With r²SCAN+D3(BJ), we obtain for YNbO4 [Cmcm] (remark: without LO-TO splitting) an ω_max(Γ) of 892 1/cm. Experiment gives YNbO4 (M fergusonite (monoclinic), C2/c) a highest zone-centre phonon of 832 cm⁻¹ (Raman-active modes only, Raman spectroscopy).

Calculations on CuPd3Ni4 [R-3m] with r²SCAN+rVV10 yield a theoretical band gap Eg of 0.00 eV.

Calculations on Ta2Se [P4/nmm] (ε_[110] = -0.8%, uniaxial) with rVV10 (remark: without LO-TO splitting) yield an ω_max(Γ) of 202 1/cm.

With HSE06, we obtain for ScInF6 [Fm-3m] a crystal density of 3.329 g/cc, a mean nearest-neighbour (NN) spacing of 2.022 Å, a lattice constant a of 8.174 Å and an avg. NN distance at the In site (6 neighbors) of 2.073 Å.

With LDA, we obtain for SnSe [P3m1] (+1.2% (0001) biaxial strain) a theoretical band gap Eg of 0.00 eV. In the lab, unstrained SnSe (phase not stated) shows a band gap of 0.9 eV (indirect, bulk).

With PBEsol, we obtain for RuIrGeSi [P4mm] a ρ × λ (directional average) of 10.07 10⁻¹⁶ Ω m², a (ρλ)_ab of 10.16 10⁻¹⁶ Ω m², a ρ0 × λ (∥ c) of 9.883 10⁻¹⁶ Ω m², a ν (Hill average) of 0.381, a polycrystalline longitudinal sound velocity of 5.158 km s⁻¹ and a polycrystalline shear wave velocity of 2.265 km s⁻¹.

Calculations on KLuO2 [R3m] with PBEsol yield an E_f of -2.80 eV per atom.

With r²SCAN, we obtain for Mg2InAl3O8 [R-3m] an effective mass of electrons of 0.36 m₀.

With PET-MAD-S 1.6 (machine-learned potential), we obtain for CsRbSn2F6 [Pm] (on the lattice of CsRbGe2F6) (remark: without LO-TO splitting) an ω_max(Γ) of 516 1/cm.

With PBEsol, we obtain for Ru3AuAl4 [Pmmm] a lowest optical phonon frequency at Γ (imaginary shown as negative) of 94.57 1/cm, an electron-phonon coupling strength λ of 0.103 and an electron mean free path at 300 K of 39.46 nm.

With r²SCAN+D3(BJ), we obtain for C2F6O3 [P-1] (external pressure of 4.5 GPa) a lattice constant a of 4.430 Å, a lattice parameter b of 6.919 Å, a c lattice constant of 7.249 Å, a crystal density of 2.845 g/cc, a mean nearest-neighbour (NN) spacing of 1.341 Å and a shortest O–neighbor distance in the first coordination shell of 1.384 Å.

Calculations on BaAgZn6 [P4/mmm] with PBEsol (remark: without LO-TO splitting) yield an ω_max(Γ) of 192 1/cm.

With r²SCAN+SOC, we obtain for ScZr2N3 [P-3m1] an E_f of -2.05 eV per atom.

With PBEsol, we obtain for Cu2CdGeS2Se2 [Fmm2] a lowest optical phonon frequency at Γ (imaginary shown as negative) of 49.31 1/cm.

Calculations on B2 RhAl [Pm-3m] with r²SCAN yield a spectral reflectance at 589 nm of 45.07 %, a n(589 nm) of 2.776, a k (589 nm) of 2.441 and a k (193 nm) of 1.732.

With HSEsol, we obtain for Ag2CdGeO4 [I-4] a theoretical smallest direct gap of 1.332 eV.

Calculations on Ba2IrZnN [P4/mmm] with PBEsol yield a lattice constant a of 5.699 Å, a c lattice constant of 3.753 Å, a crystal density of 7.442 g/cc and a mean nearest-neighbour (NN) spacing of 2.573 Å.

Calculations on RbTaOIBr3 [P1] with rVV10 yield an E_f of -1.77 eV per atom.

Calculations on Ag2ZnGeS2Te2 [Fmm2] with vdW-DF-cx (remark: doubtful: it includes the strain energy of another functional's geometry) yield an E_f of -0.19 eV per atom.

Calculations on ZrGa2Al3 [P-4m2] with PBEsol yield a mean atomic volume of 17.7 Å³/atom.

With r²SCAN+D4+SOC, we obtain for GaAl3P2Sb2 [P-4m2] (ε_[001] = +2%, uniaxial) a mean atomic volume of 24.4 Å³/atom.

Calculations on AgBS2 [P21] with PET-OMAD-S (machine-learned potential) yield a mean atomic volume of 17.8 Å³/atom.

Calculations on Au2AgAl [R-3m] with BEEF-vdW yield an E_f of -0.16 eV per atom.

Calculations on HfIrCoIn [Imm2] with PBEsol+DMFT yield a long-time d-shell moment in the paramagnet (maximum over sites) of 0.825 Bohr magnetons, a maximum equal-time d-shell moment of 1.559 Bohr magnetons and an effective mass enhancement of 2.573.

Calculations on YPdGe2 [R-3m] with MACE-MPA-0 (machine-learned potential) (remark: without LO-TO splitting) yield an ω_max(Γ) of 198 1/cm.

With PBEsol, we obtain for BaO2 [Immm] (remark: without LO-TO splitting) an ω_max(Γ) of 884 1/cm. Experiment gives BaO2 (I4/mmm) a highest zone-centre phonon of 843 cm⁻¹ (powder, Raman).

Calculations on CdMg3SeTe3 [P3m1] with HSE06 yield a theoretical smallest direct gap of 2.187 eV.

With PBEsol, we obtain for RhPtIrAl3 [P4mm] a crystal density of 11.58 g/cc, a mean nearest-neighbour (NN) spacing of 2.595 Å, a lattice constant a of 2.898 Å, a c lattice constant of 9.756 Å and an avg. NN distance at the Ir site (8 neighbors) of 2.592 Å.

Calculations on PtGe4S2Se3 [R3m] with PET-OMAD-S (machine-learned potential) yield a mean atomic volume of 19.4 Å³/atom.

With PET-OMat-S (machine-learned potential), we obtain for NbW3CN3 [Pmm2] (remark: without LO-TO splitting) an ω_max(Γ) of 671 1/cm.

With HSE06, we obtain for NaGaO2 [I-42d] ((100) in-plane biaxial strain of -3%, no out-of-plane cell relaxation) a theoretical smallest direct gap of 4.705 eV.

With r²SCAN, we obtain for AgGa2Ge [P4/mmm] (remark: doubtful: it relaxed to a cell whose proportions differ from the given one's by over 8%) an elastic constant C13 of 68.84 GPa, an elastic constant C33 of 87.94 GPa, an elastic constant C44 of 1.96 GPa, an intraband plasma frequency ωp (isotropic average) of 9.358 eV, a free-carrier plasma energy in the ab plane of 9.154 eV and a Drude ħω_p (c-axis component) of 9.752 eV.